Simulation summary

PbSnAs2 (R3m), at 4 GPa by LDA -> average volume per atom 29.4 Å³/atom
TiGe2O6 (C222, orthorhombic), at 5 GPa by PET-OMat-S (machine-learned potential) -> average volume per atom 17.1 Å³/atom
GeSiN2O (P2_1, monoclinic) by GGA-PBEsol -> average volume per atom 12.9 Å³/atom
WC-type NbN, +3% biaxial strain in the (0001) plane by GGA-PBEsol -> average volume per atom 11.2 Å³/atom [measured: unstrained NbN (P-6m2): volume 10.44 Å³/atom (diffraction)]
Nb4BCS2 (P-3m1) by GGA-PBE -> average volume per atom 14.0 Å³/atom
ordered InP0.75As0.25 (P-4m2, tetragonal) by r²SCAN -> average volume per atom 26.4 Å³/atom
In2AlGaN4 (P3m1), -0.8% uniaxial strain along [11-20] by GFN1-xTB (tight binding) -> average volume per atom 14.9 Å³/atom
Sn3P4 (P6_3/m, hexagonal) by r²SCAN -> average volume per atom 29.6 Å³/atom
Pt2CuAl (P4/mmm) by GGA-PBE -> average volume per atom 14.1 Å³/atom
W3Re (Immm), +1.5% uniaxial strain along [001] by EAM (force field) -> average volume per atom 15.2 Å³/atom
ReMo (P3m1, trigonal) by PET-OMAD-S (machine-learned potential) -> average volume per atom 15.1 Å³/atom
InMnNi2 (Fm-3m, cubic) by CHGNet 0.3.0 (machine-learned potential) -> average volume per atom 13.9 Å³/atom [measured: volume 13.96 Å³/atom (diffraction)]